Relaxed structures from a DFT study of interstitial Mo in ZnS (F-43m)

They can include metastable forms and reference structures, such as a clean host or a free molecule. Learned potentials proposed many of the starting structures, and made any amorphous part.

A periodic cell (MoS27Zn27, charge +4, net moment 2 μB), relaxed in DD-RSH-CAM with forces of up to 0.15 eV/Å left:
55
Lattice="-8.0852 0 8.0852 0 8.0852 8.0852 -8.0852 8.0852 0" pbc="T T T"
Zn -0.167 0.162 0.166
Zn -2.564 2.56 0.16
Zn -5.41 5.415 0.323
Zn -2.559 0.159 2.562
Zn -0.165 2.554 2.561
Zn -5.395 2.739 2.735
Zn -8.067 5.399 2.74
Zn -2.739 5.39 2.74
Zn -5.408 8.064 2.743
S -4.059 4.05 4.064
S -6.743 6.732 4.062
S -9.44 9.436 4.103
Zn -5.401 0.344 5.4
Zn -8.071 2.735 5.409
Zn -2.735 2.738 5.401
Zn -10.484 5.406 5.402
Zn -5.403 5.397 5.404
Zn -0.324 5.411 5.406
Zn -8.061 8.062 5.398
Zn -2.741 8.064 5.408
Zn -5.401 10.5 5.403
S -6.744 4.048 6.746
S -4.059 6.732 6.745
S -9.412 6.781 6.795
S -6.78 9.409 6.785
S -12.095 9.468 6.798
S -9.467 12.097 6.789
Zn -5.41 2.735 8.073
Zn -8.067 5.387 8.069
Zn -2.739 5.4 8.068
Zn -10.767 8.115 8.121
Zn -5.392 8.064 8.065
Zn -8.108 10.771 8.11
S -9.446 4.088 9.447
S -6.791 6.783 9.413
S -9.444 9.449 9.444
S -4.096 9.438 9.443
S -12.106 12.095 9.422
S -9.446 14.784 9.449
S -12.096 6.784 9.478
S -14.795 9.437 9.454
S -6.784 12.096 9.471
Zn -5.402 5.407 10.486
Zn -8.12 8.116 10.765
Zn -10.779 10.773 10.778
S -9.475 6.786 12.096
S -12.105 9.411 12.107
S -6.795 9.469 12.094
S -9.42 12.095 12.106
S -14.795 12.168 12.184
S -12.157 14.807 12.162
Mo -13.49 13.516 13.49
S -9.452 9.439 14.795
S -12.18 12.171 14.796
S -14.816 14.811 14.82

A periodic cell (MoS27Zn27, charge +3, net moment 3 μB), relaxed in DD-RSH-CAM:
55
Lattice="-8.0852 0 8.0852 0 8.0852 8.0852 -8.0852 8.0852 0" pbc="T T T"
Zn -2.668 2.667 0.009
Zn -5.429 5.428 0.023
Zn -2.658 0.021 2.661
Zn -5.377 2.707 2.71
Zn -0.01 2.665 2.67
Zn -8.064 5.429 2.658
Zn -2.707 5.377 2.709
Zn -5.422 8.075 2.666
S -4.042 4.038 4.045
S -6.726 6.723 4.044
S -9.439 9.436 4.048
Zn -8.085 8.081 5.319
Zn -5.427 0.022 5.43
Zn -8.078 2.666 5.418
Zn -2.708 2.707 5.379
Zn -5.378 5.377 5.38
Zn -0.021 5.427 5.431
Zn -2.666 8.078 5.42
Zn -10.579 5.605 5.591
Zn -5.6 10.582 5.602
S -6.727 4.032 6.729
S -4.039 6.723 6.728
S -12.126 9.438 6.733
S -9.441 12.12 6.732
S -6.84 9.312 6.849
S -9.317 6.836 6.858
Zn -8.085 0.004 8.086
Zn -5.419 2.665 8.077
Zn -8.085 5.298 8.088
Zn -2.657 5.427 8.067
Zn -10.857 8.081 8.088
Zn -5.31 8.081 8.088
Zn -8.085 10.845 8.088
S -6.853 6.839 9.318
S -9.326 9.312 9.33
S -9.443 4.032 9.446
S -12.129 6.723 9.447
S -14.824 9.43 9.434
S -4.042 9.438 9.444
S -6.728 12.121 9.444
S -9.43 14.823 9.432
S -12.118 12.124 9.557
Zn -5.593 5.605 10.585
Zn -10.573 10.584 10.569
Zn -8.085 8.081 10.86
S -9.444 6.723 12.132
S -6.73 9.438 12.13
S -12.129 9.55 12.128
S -14.7 12.123 12.142
Mo -12.127 12.122 12.131
S -9.553 12.126 12.119
S -12.126 14.698 12.132
S -12.138 12.127 14.704
S -9.432 9.43 14.826
S -14.825 14.822 14.827

A periodic cell (MoS27Zn27, charge +2, net moment 2 μB), relaxed in DD-RSH-CAM:
55
Lattice="-8.0852 0 8.0852 0 8.0852 8.0852 -8.0852 8.0852 0" pbc="T T T"
Zn -2.666 0.029 2.672
Zn -5.385 2.712 2.701
Zn -2.706 5.384 2.7
Zn -8.088 10.759 2.683
S -4.043 4.04 4.045
S -6.73 6.725 4.034
S -9.433 9.437 4.055
Zn -8.085 8.072 5.334
Zn -5.417 0.03 5.42
Zn -2.703 2.709 5.385
Zn -5.386 5.384 5.382
Zn -0.011 5.413 5.417
Zn -10.616 5.612 5.548
Zn -5.605 10.592 5.575
S -6.729 4.023 6.725
S -4.033 6.725 6.725
S -12.121 9.439 6.74
S -9.436 12.122 6.739
S -9.322 6.803 6.852
S -6.824 9.305 6.852
Zn -8.089 0.006 8.083
Zn -8.071 5.295 8.101
Zn -2.672 5.413 8.083
Zn -10.843 8.072 8.085
Zn -5.312 8.063 8.104
Zn -13.49 10.761 8.09
Zn -8.081 10.832 8.089
S -9.322 9.304 9.343
S -9.448 4.024 9.443
S -12.14 6.725 9.441
S -6.808 6.788 9.362
S -14.829 9.431 9.43
S -4.041 9.446 9.438
S -6.734 12.133 9.438
S -9.435 14.831 9.431
S -12.093 12.098 9.512
Zn -10.589 10.591 10.572
Zn -5.528 5.582 10.668
Zn -13.491 8.102 10.768
Zn -8.096 13.497 10.761
Zn -8.069 8.064 10.855
S -9.448 6.726 12.135
S -6.735 9.446 12.129
S -12.131 9.548 12.124
Mo -12.14 12.138 12.117
S -9.547 12.117 12.112
S -14.757 12.097 12.164
S -12.103 14.79 12.155
Zn -10.773 8.105 13.482
Zn -8.105 10.769 13.482
S -12.144 12.118 14.707
S -9.435 9.43 14.821
S -14.828 14.83 14.82
Zn -10.773 10.769 16.152
Zn -13.498 13.497 16.159

A periodic cell (MoS27Zn27, charge +1, net moment 1 μB), relaxed in DD-RSH-CAM:
55
Lattice="-8.0852 0 8.0852 0 8.0852 8.0852 -8.0852 8.0852 0" pbc="T T T"
Zn -2.681 0.008 2.686
Zn -5.388 2.704 2.698
Zn -2.704 5.399 2.704
S -4.042 4.039 4.045
S -6.724 6.732 4.022
S -9.433 9.436 4.047
Zn -8.099 8.057 5.33
Zn -5.404 0.008 5.406
Zn -2.697 2.703 5.39
Zn -5.382 5.399 5.384
Zn -8.076 13.48 5.415
Zn -10.654 5.524 5.51
Zn -5.594 10.648 5.593
S -6.722 4.033 6.726
S -4.018 6.732 6.727
S -12.127 9.437 6.737
S -9.428 12.115 6.744
S -9.369 6.765 6.806
S -6.821 9.296 6.829
Zn -8.087 0.022 8.086
Zn -8.084 5.311 8.088
Zn -10.846 8.058 8.074
Zn -5.322 8.058 8.103
Zn -13.471 10.783 8.099
Zn -8.086 10.798 8.089
Zn -10.756 13.481 8.096
Zn -5.415 13.482 8.075
S -9.446 4.032 9.45
S -12.152 6.731 9.448
S -6.8 6.767 9.372
S -9.349 9.298 9.353
S -14.827 9.45 9.432
S -4.039 9.438 9.439
S -6.74 12.117 9.432
S -9.427 14.836 9.429
S -12.088 12.103 9.481
Zn -10.579 10.655 10.583
Zn -5.514 5.521 10.662
Zn -13.474 8.14 10.784
Zn -8.071 8.058 10.848
Zn -16.158 10.784 10.788
Zn -8.094 13.483 10.758
S -6.734 9.437 12.131
S -12.13 9.563 12.13
Mo -12.128 12.146 12.129
S -9.477 12.105 12.09
S -12.128 14.813 12.132
S -9.446 6.731 12.153
S -14.774 12.101 12.172
Zn -10.784 8.14 13.472
Zn -8.096 10.785 13.472
S -9.431 9.451 14.827
S -12.17 12.104 14.773
S -14.83 14.836 14.83
Zn -10.787 10.787 16.158

A periodic cell (MoS27Zn27), relaxed in DD-RSH-CAM:
55
Lattice="-8.0852 0 8.0852 0 8.0852 8.0852 -8.0852 8.0852 0" pbc="T T T"
Zn -5.393 2.698 2.695
S -4.042 4.04 4.045
S -6.734 6.728 4.03
S -9.436 9.431 4.042
Zn -8.087 8.076 5.345
Zn -5.391 5.395 5.391
Zn -10.779 10.782 5.394
Zn -10.666 5.51 5.507
Zn -5.518 10.659 5.519
S -6.728 4.023 6.731
S -4.027 6.726 6.735
S -12.13 9.431 6.736
S -9.432 12.125 6.74
S -9.37 6.776 6.803
S -6.793 9.352 6.802
Zn -8.089 0.023 8.084
Zn -8.084 5.325 8.089
Zn -10.828 8.076 8.085
Zn -5.337 8.075 8.092
Zn -13.457 10.787 8.111
Zn -8.084 10.813 8.088
Zn -10.771 13.471 8.11
S -9.44 4.023 9.446
S -12.143 6.728 9.439
S -6.795 6.778 9.376
S -14.823 9.44 9.434
S -9.371 9.352 9.378
S -4.036 9.432 9.442
S -6.738 12.128 9.436
S -9.428 14.837 9.428
S -12.106 12.125 9.459
Zn -5.502 5.509 10.671
Zn -10.654 10.66 10.652
Zn -10.781 5.396 10.781
Zn -13.473 8.114 10.786
Zn -8.081 8.075 10.833
Zn -16.145 10.788 10.803
Zn -8.11 13.475 10.773
Zn -10.784 16.151 10.79
S -9.436 6.726 12.145
S -6.732 9.432 12.136
S -12.13 9.463 12.127
Mo -12.129 12.138 12.129
S -9.46 12.129 12.107
S -12.125 14.801 12.134
S -14.796 12.126 12.152
Zn -10.787 8.114 13.468
Zn -8.112 10.791 13.457
Zn -16.147 13.471 13.486
Zn -13.469 16.152 13.473
S -9.438 9.443 14.821
S -12.15 12.13 14.8
S -14.83 14.837 14.831
Zn -10.8 10.792 16.148
Zn -13.486 13.475 16.15

A periodic cell (MoS27Zn27, charge -1, net moment 3 μB), relaxed in DD-RSH-CAM:
55
Lattice="-8.0852 0 8.0852 0 8.0852 8.0852 -8.0852 8.0852 0" pbc="T T T"
Zn -0.102 0.096 0.027
Zn -2.625 0.084 2.645
Zn -5.387 2.703 2.707
Zn -8.11 5.408 2.713
S -4.05 4.048 4.046
S -6.746 6.744 4.038
S -9.41 9.471 4.062
Zn -5.308 0.181 5.324
Zn -10.726 5.407 5.34
Zn -5.304 10.6 5.35
Zn -2.686 2.734 5.39
Zn -5.407 5.393 5.388
Zn -2.691 8.044 5.377
Zn -8.079 8.098 5.397
Zn -8.158 13.497 5.616
S -6.736 4.022 6.735
S -9.414 6.728 6.731
S -4.071 6.74 6.749
S -6.733 9.422 6.754
S -12.05 9.489 6.754
S -9.536 12.103 6.829
Zn -10.77 2.731 8.094
Zn -8.071 5.387 8.082
Zn -2.765 5.392 8.123
Zn -10.828 8.022 8.084
Zn -5.404 8.09 8.109
Zn -13.482 10.752 8.098
Zn -8.102 10.783 8.079
Zn -5.588 13.344 8.084
S -9.428 4.061 9.444
S -12.168 6.613 9.371
S -6.728 6.72 9.446
S -9.429 9.353 9.418
S -4.043 9.463 9.421
S -12.13 12.102 9.446
S -9.443 14.815 9.416
S -14.856 9.453 9.46
S -6.818 12.065 9.528
Zn -13.484 8.021 10.679
Zn -8.089 2.732 10.791
Zn -10.797 5.416 10.783
Zn -8.1 8.027 10.82
Zn -10.766 10.736 10.751
Zn -13.429 13.507 10.784
S -12.081 9.296 12.033
S -14.615 11.942 12.01
S -6.758 9.453 12.083
S -9.426 12.101 12.09
S -12.028 14.912 12.071
S -9.435 6.677 12.166
Zn -8.095 10.775 13.466
Mo -13.807 13.543 13.673
S -11.984 12.006 14.655
S -9.486 9.454 14.792
S -14.599 15.317 15.042

A periodic cell (MoS27Zn27, charge -2, net moment 2 μB), relaxed in DD-RSH-CAM:
55
Lattice="-8.0852 0 8.0852 0 8.0852 8.0852 -8.0852 8.0852 0" pbc="T T T"
Zn -5.388 5.226 0.278
Zn -2.375 0.278 2.421
Zn -2.68 5.361 2.729
S -6.763 6.736 4.028
S -4.057 4.028 4.05
S -9.328 9.556 4.05
Zn -5.413 5.399 5.384
Zn -8.174 8.028 5.383
Zn -2.716 8.068 5.42
Zn -10.798 10.77 5.433
Zn -5.366 10.474 5.532
S -12.187 9.391 6.636
S -6.749 4.042 6.73
S -9.531 6.677 6.694
S -9.468 12.182 6.701
S -4.07 6.732 6.759
S -6.839 9.288 6.827
Zn -8.091 5.446 8.04
Zn -10.854 8.086 8.015
Zn -8.133 10.833 8.036
Zn -10.652 2.716 8.091
Zn -13.407 10.783 8.069
Zn -10.823 13.432 8.114
Zn -5.394 8.048 8.167
S -9.343 14.812 9.306
S -14.809 9.44 9.4
S -9.523 9.473 9.39
S -4.025 9.515 9.361
S -9.371 4.072 9.453
S -12.069 6.693 9.486
S -6.78 6.731 9.473
S -12.214 12.215 9.471
S -6.842 12.029 9.584
Zn -13.483 8.077 10.739
Zn -8.143 8.145 10.74
Zn -5.393 10.708 10.836
Zn -16.077 10.84 10.759
Zn -10.863 10.851 10.769
Zn -8.191 13.478 10.835
Zn -5.432 5.699 11.12
S -11.74 15.149 11.767
S -14.461 11.775 12
S -9.506 6.801 12.091
S -12.089 9.347 12.117
S -6.765 9.389 12.15
S -9.557 12.175 12.185
Zn -13.453 15.852 13.198
Zn -8.096 5.548 13.385
Zn -8.104 10.831 13.411
Zn -11.141 13.599 13.397
Mo -13.814 13.243 13.749
S -9.41 9.436 14.778
S -12.174 11.949 14.962
S -14.449 15.019 15.205
Zn -8.046 8.114 16.086

A periodic cell (MoS27Zn27, charge +6), relaxed in DD-RSH-CAM with forces of up to 0.10 eV/Å left:
55
Lattice="-8.0852 0 8.0852 0 8.0852 8.0852 -8.0852 8.0852 0" pbc="T T T"
Zn -0.196 0.187 0.196
Zn -2.495 2.485 0.2
Zn -5.406 5.421 0.444
Zn -2.496 0.188 2.502
Zn -0.201 2.483 2.5
Zn -5.372 2.733 2.731
Zn -8.045 5.395 2.739
Zn -2.734 5.362 2.734
Zn -5.402 8.041 2.742
S -4.052 4.042 4.056
S -6.728 6.719 4.057
S -9.429 9.419 4.107
Zn -5.392 0.458 5.39
Zn -8.053 2.734 5.409
Zn -2.731 2.733 5.378
Zn -10.339 5.422 5.38
Zn -5.391 5.384 5.393
Zn -0.447 5.42 5.402
Zn -8.042 8.041 5.386
Zn -2.742 8.043 5.402
Zn -5.398 10.348 5.388
S -6.729 4.043 6.731
S -4.053 6.719 6.73
S -9.393 6.793 6.814
S -6.791 9.397 6.797
S -12.068 9.468 6.805
S -9.461 12.07 6.791
Zn -2.738 5.396 8.048
Zn -5.377 8.043 8.045
Zn -5.41 2.734 8.056
Zn -8.049 5.362 8.052
Zn -10.751 8.12 8.121
Zn -8.109 10.76 8.111
S -9.433 4.083 9.436
S -6.809 6.797 9.393
S -14.766 9.418 9.44
S -9.436 9.448 9.435
S -4.098 9.42 9.433
S -12.082 12.072 9.41
S -9.432 14.753 9.435
S -12.06 6.792 9.477
S -6.787 12.069 9.465
Zn -5.384 5.42 10.344
Zn -8.12 8.121 10.748
Zn -10.761 10.76 10.76
S -9.476 6.796 12.058
S -12.077 9.399 12.077
S -6.803 9.471 12.065
S -9.408 12.07 12.081
S -14.733 12.212 12.226
S -12.205 14.738 12.212
Mo -13.476 13.475 13.479
S -12.222 12.214 14.732
S -14.746 14.737 14.748
S -9.437 9.42 14.766

A periodic cell (MoS27Zn27, charge +5, net moment 1 μB), relaxed in DD-RSH-CAM with forces of up to 0.14 eV/Å left:
55
Lattice="-8.0852 0 8.0852 0 8.0852 8.0852 -8.0852 8.0852 0" pbc="T T T"
Zn -0.188 0.179 0.189
Zn -2.527 2.52 0.191
Zn -5.412 5.421 0.372
Zn -2.531 0.18 2.536
Zn -0.194 2.519 2.534
Zn -5.388 2.745 2.738
Zn -8.059 5.401 2.745
Zn -2.747 5.383 2.739
Zn -5.411 8.054 2.749
S -4.058 4.052 4.067
S -6.743 6.73 4.067
S -9.441 9.43 4.114
Zn -5.405 0.401 5.403
Zn -8.067 2.74 5.41
Zn -2.738 2.74 5.399
Zn -10.417 5.42 5.402
Zn -5.402 5.395 5.405
Zn -0.391 5.42 5.404
Zn -8.055 8.057 5.401
Zn -2.748 8.06 5.407
Zn -5.404 10.435 5.402
S -6.745 4.052 6.743
S -4.059 6.731 6.741
S -9.409 6.794 6.813
S -6.787 9.409 6.799
S -12.091 9.475 6.809
S -9.465 12.091 6.796
Zn -5.415 2.744 8.07
Zn -8.06 5.382 8.068
Zn -2.745 5.401 8.065
Zn -10.768 8.125 8.13
Zn -5.389 8.055 8.06
Zn -8.109 10.772 8.118
S -9.444 4.091 9.447
S -6.801 6.795 9.411
S -4.103 9.434 9.444
S -9.445 9.457 9.444
S -12.102 12.092 9.422
S -9.444 14.772 9.449
S -12.089 6.793 9.48
S -14.785 9.434 9.453
S -6.787 12.091 9.473
Zn -5.401 5.417 10.434
Zn -8.123 8.127 10.758
Zn -10.779 10.774 10.772
S -9.48 6.796 12.078
S -12.1 9.412 12.096
S -6.8 9.477 12.082
S -9.424 12.091 12.099
S -14.767 12.196 12.208
S -12.185 14.779 12.204
Mo -13.489 13.496 13.488
S -9.448 9.433 14.783
S -12.21 12.2 14.769
S -14.788 14.779 14.775

A periodic cell (MoS27Zn27, charge -2), relaxed in DD-RSH-CAM with forces of up to 0.10 eV/Å left:
55
Lattice="-8.0852 0 8.0852 0 8.0852 8.0852 -8.0852 8.0852 0" pbc="T T T"
Zn -2.372 0.339 2.388
Zn -2.694 5.416 2.744
Zn -5.399 2.632 2.77
S -6.755 6.736 4.03
S -4.051 4.038 4.063
S -9.332 9.573 4.051
Zn -5.408 5.403 5.398
Zn -2.67 8.04 5.384
Zn -8.148 8.057 5.37
Zn -5.431 10.467 5.433
Zn -10.827 10.739 5.43
Zn -8.091 13.491 5.621
S -6.737 4.034 6.734
S -9.472 6.715 6.714
S -12.183 9.353 6.679
S -4.05 6.74 6.754
S -6.822 9.307 6.824
S -9.528 12.092 6.816
Zn -8.136 0.141 8.036
Zn -10.703 2.81 8.068
Zn -8.054 5.448 8.052
Zn -10.843 8.057 8.058
Zn -13.406 10.783 8.076
Zn -8.141 10.756 8.119
Zn -5.37 8.066 8.152
Zn -5.601 13.387 8.189
Zn -10.849 13.461 8.166
S -4.032 9.571 9.336
S -9.348 14.835 9.319
S -9.403 4.119 9.438
S -12.148 6.63 9.41
S -14.814 9.458 9.414
S -6.734 6.737 9.468
S -9.507 9.393 9.476
S -12.212 12.191 9.5
S -6.832 12.032 9.57
Zn -8.04 2.778 10.722
Zn -13.49 8.036 10.702
Zn -8.084 8.086 10.824
Zn -10.845 10.839 10.795
Zn -8.172 13.487 10.815
Zn -13.457 13.795 11.103
S -11.686 15.168 11.714
S -14.61 11.879 12.014
S -12.108 9.306 12.089
S -9.381 6.674 12.195
S -6.695 9.35 12.195
S -9.504 12.172 12.162
Zn -13.335 15.769 13.283
Zn -8.072 10.808 13.396
Zn -11.024 13.697 13.368
Mo -13.691 13.196 13.677
S -12.072 11.979 14.72
S -9.472 9.501 14.761
S -14.78 15.018 15.039
